We ran PBEsol on rescaled r²SCAN geometries on a free-standing 0.62 nm diameter [001] nanowire of PtSi (Pnma) (12 atoms per repeat, as Pt6Si6) (remark: partly reconstructed from the ideal cut) and found that its theoretical bandgap is 0.10 eV. Experiment gives undoped PtSi (B31, Pnma) a band gap of 0 eV (a metal, no gap).
When an ordered alloy with Mg on 1 of 16 Si sites in Si (Fd$\bar{3}$m) (neutral Si15Mg cell of symmetry F-43m, in shear on (111) along [11-2], other stresses relaxed) is calculated with HSE06 on r²SCAN geometries (remark: on a coarse k-mesh that may miss the band edges), the band gap at the r2SCAN peak stress (highest occupied to lowest unoccupied level, zero if the solute adds carriers) is 0.00 eV.
We ran HSE06 on r²SCAN geometries on InP (F$\bar{4}$3m) (in biaxial tension in (100), equal strains in the plane, free along its normal) (remark: on a coarse k-mesh that may miss the band edges) and found that its band gap at the r2SCAN maximum stress is 0.00 eV.
We ran r2SCAN on AlAs (F$\bar{4}$3m) (in tension along [100], other stresses relaxed) (remark: on a k-mesh that may miss the band edges) and found that its theoretical bandgap under a tensile strain of 27.5% is 0.00 eV, its theoretical bandgap under a tensile strain of 30% is 0.00 eV, its theoretical bandgap under a tensile strain of 32.5% is 0.00 eV, its theoretical bandgap under a tensile strain of 35% is 0.00 eV and its theoretical bandgap under a tensile strain of 37.5% is 0.00 eV.
We ran r2SCAN on an ordered alloy with In on 1 of 2 Ga sites in GaN (P6$_{3}$mc) (wurtzite structure, neutral GaInN2 cell of symmetry P3m1, In fills whole (0001) planes, in tension along [0001], other stresses relaxed) (remark: on a k-mesh that may miss the band edges) and found that its theoretical E$_{LUMO}$ − E$_{HOMO}$ at tensile strain ε = 0% (0 in case of carrier doping by the impurity) is 0.67 eV, its theoretical E$_{LUMO}$ − E$_{HOMO}$ at tensile strain ε = 1% (0 in case of carrier doping by the impurity) is 0.60 eV, its theoretical E$_{LUMO}$ − E$_{HOMO}$ at tensile strain ε = 2.5% (0 in case of carrier doping by the impurity) is 0.49 eV, its theoretical E$_{LUMO}$ − E$_{HOMO}$ at tensile strain ε = 5% (0 in case of carrier doping by the impurity) is 0.28 eV, its theoretical E$_{LUMO}$ − E$_{HOMO}$ at tensile strain ε = 7.5% (0 in case of carrier doping by the impurity) is 0.00 eV and its theoretical E$_{LUMO}$ − E$_{HOMO}$ at tensile strain ε = 10% (0 in case of carrier doping by the impurity) is 0.00 eV.
We ran r2SCAN on an ordered alloy with B on 1 of 8 Al sites in AlN (P63mc) (wurtzite structure, neutral Al7BN8 cell of symmetry P3m1, in tension along [0001], other stresses relaxed) (remark: on a coarse k-mesh that may miss the band edges) and found that its band gap at the r2SCAN peak stress (highest occupied to lowest unoccupied level, zero if the solute adds carriers) is 4.11 eV.
We ran PBEsol on the Σ19 (331)[1-10] symmetric tilt grain boundary in rock-salt MgO (remark: from thin grains and few k-points, so it can be tenths of an eV off) and found that its theoretical energy gap is 3.16 eV.
When SiC (F-43m) (in shear on (111) along [11-2], other stresses relaxed) is calculated with r2SCAN (remark: on a coarse k-mesh that may miss the band edges), the band gap at the r2SCAN maximum stress is 0.00 eV.
We ran r2SCAN on Si$_{3}$N$_{4}$ (P6$_{3}$/m) (β-Si3N4-type structure, in tension along [0001], other stresses relaxed) (remark: on a k-mesh that may miss the band edges) and found that its theoretical bandgap under a tensile strain of 12.5% is 2.60 eV, its theoretical bandgap under a tensile strain of 15% is 2.30 eV, its theoretical bandgap under a tensile strain of 17.5% is 2.06 eV, its theoretical bandgap under a tensile strain of 20% is 1.90 eV, its theoretical bandgap under a tensile strain of 22.5% is 1.79 eV and its theoretical bandgap under a tensile strain of 25% is 1.70 eV.
We ran HSE06 on r²SCAN geometries on GaAs (F-43m) (in shear on (111) along [-1-12], other stresses relaxed) (remark: on a coarse k-mesh that may miss the band edges) and found that its band gap at the r2SCAN maximum stress is 0.00 eV.
When C (Fd$\bar{3}$m) (in tension along [221], other stresses relaxed) is calculated with r2SCAN (remark: on a k-mesh that may miss the band edges), the theoretical bandgap under a tensile strain of 12.5% is 1.83 eV, the theoretical bandgap under a tensile strain of 13.8% is 1.04 eV, the theoretical bandgap under a tensile strain of 14.4% is 0.68 eV and the theoretical bandgap under a tensile strain of 15% is 0.05 eV.
We ran r2SCAN on Al$_{2}$O$_{3}$ (R$\bar{3}$c) (corundum-type structure, in shear on (01-12) along [0-111], other stresses relaxed) (remark: on a coarse k-mesh that may miss the band edges) and found that its band gap at the r2SCAN maximum stress is 6.16 eV.
We ran HSE06 on r²SCAN geometries on TiBaO$_{3}$ (P4mm) (tetragonal perovskite structure, in tension along [110], other stresses relaxed) (remark: in r2SCAN the structure is unstable, or nearly so, even before it's strained; on a coarse k-mesh that may miss the band edges) and found that its band gap at the r2SCAN maximum stress is 0.31 eV.
When the ($\bar{1}$01) interface between twin-related β-Ga$_{2}$O$_{3}$ domains is calculated with HSE06 (remark: from thin grains and few k-points, so it can be tenths of an eV off; the two grains' band edges are offset, which narrows the gap), the theoretical energy gap is 3.55 eV, the E$_{HOMO}$ − E$_{VBM}$,bulk is 0.35 eV and the E$_{LUL}$ − E$_{CBM}$,bulk is -0.18 eV.
We ran G₀W₀@r²SCAN on free-standing monolayer 1T-HfSe2 and found that its theoretical band gap energy is 2.03 eV.
When TaLiO$_{3}$ (R3c) (LiNbO3-type structure, in hydrostatic tension) is calculated with HSE06 on r²SCAN geometries (remark: on a coarse k-mesh that may miss the band edges), the band gap at the r2SCAN maximum stress is 5.05 eV.
When free-standing monolayer GeS (puckered) is calculated with dielectric-dependent range-separated hybrid r²SCAN, the theoretical band gap energy is 3.46 eV.
We ran HSE06 on the Σ5 (001) twist grain boundary in diamond-cubic Ge (remark: from thin grains and few k-points, so it can be tenths of an eV off) and found that its theoretical energy gap is 0.75 eV, its E$_{HOMO}$ − E$_{VBM}$,bulk is -0.26 eV and its E$_{LUL}$ − E$_{CBM}$,bulk is -0.22 eV.
When the (210) twin boundary of monoclinic ZrO$_{2}$ is calculated with HSE06 (remark: from thin grains and few k-points, so it can be tenths of an eV off; the two grains' band edges are offset, which narrows the gap), the theoretical energy gap is 5.01 eV, the E$_{HOMO}$ − E$_{VBM}$,bulk is -0.03 eV and the E$_{LUL}$ − E$_{CBM}$,bulk is -0.03 eV.
When ZnO (P63mc) (wurtzite structure, in shear on (10-11) along [-12-10], other stresses relaxed) is calculated with HSE06 on r²SCAN geometries (remark: on a coarse k-mesh that may miss the band edges), the band gap at the r2SCAN maximum stress is 2.33 eV.
When CeO$_{2}$ (Fm$\bar{3}$m) (fluorite-type structure, in shear on (111) along [11-2], other stresses relaxed) is calculated with r2SCAN (remark: past the first instability in r2SCAN; on a coarse k-mesh that may miss the band edges), the band gap at the r2SCAN maximum stress is 1.85 eV.
We ran r²SCAN+rVV10 on free-standing monolayer InSe and found that its theoretical band gap energy is 2.07 eV.
We ran r2SCAN on SiO$_{2}$ (P3$_{1}$21) (α-quartz structure, in tension along [10-10], other stresses relaxed) (remark: on a k-mesh that may miss the band edges) and found that its theoretical bandgap under a tensile strain of 40% is 2.02 eV, its theoretical bandgap under a tensile strain of 42.5% is 1.64 eV and its theoretical bandgap under a tensile strain of 43.8% is 1.49 eV.
When free-standing monolayer ZrNCl (β) is calculated with dielectric-dependent range-separated hybrid r²SCAN, the theoretical band gap energy is 3.88 eV.
When free-standing monolayer phosphorene is calculated with G₀W₀@r²SCAN, the theoretical band gap energy is 2.18 eV.
We ran r2SCAN on cleavage on the (01-12) plane of NbLiO$_{3}$ (R3c) (LiNbO3-type structure, cut between atomic planes 0.98 Å apart, with Li outermost on one side and O on the other) (remark: on a k-mesh that may miss the band edges) and found that its theoretical E$_{g}$ (rigid opening δ = 1.05 Å) is 2.25 eV, its theoretical E$_{g}$ (rigid opening δ = 1.4 Å) is 1.86 eV, its theoretical E$_{g}$ (rigid opening δ = 1.9 Å) is 1.48 eV, its theoretical E$_{g}$ (rigid opening δ = 2.6 Å) is 1.15 eV and its theoretical E$_{g}$ (rigid opening δ = 3.6 Å) is 0.91 eV.
We ran r²SCAN+rVV10 with spin–orbit coupling on free-standing monolayer 1T-PtS2 and found that its theoretical band gap energy is 2.02 eV.
When the (122) twin boundary in monoclinic HfO2 is calculated with HSE06 (remark: from thin grains and few k-points, so it can be tenths of an eV off), the theoretical energy gap is 5.66 eV, the E$_{HOMO}$ − E$_{VBM}$,bulk is 0.05 eV and the E$_{LUL}$ − E$_{CBM}$,bulk is 0.03 eV.
When free-standing monolayer MoSSe (Janus 2H) is calculated with G₀W₀@r²SCAN, the theoretical band gap energy is 2.33 eV.
When a free-standing 0.49 nm diameter [100] nanowire of NbP (I4$_{1}$md) (4 atoms per repeat, as Nb2P2) is calculated with PBEsol on rescaled r²SCAN geometries, the theoretical bandgap is 0.11 eV. Measurements on undoped NbP (non-centrosymmetric tetragonal, I41md) find a band gap of 0 eV (metallic, no gap).
When free-standing monolayer MoS2 (2H) under 4% biaxial tension is calculated with HSE06, the theoretical band gap energy is 1.29 eV.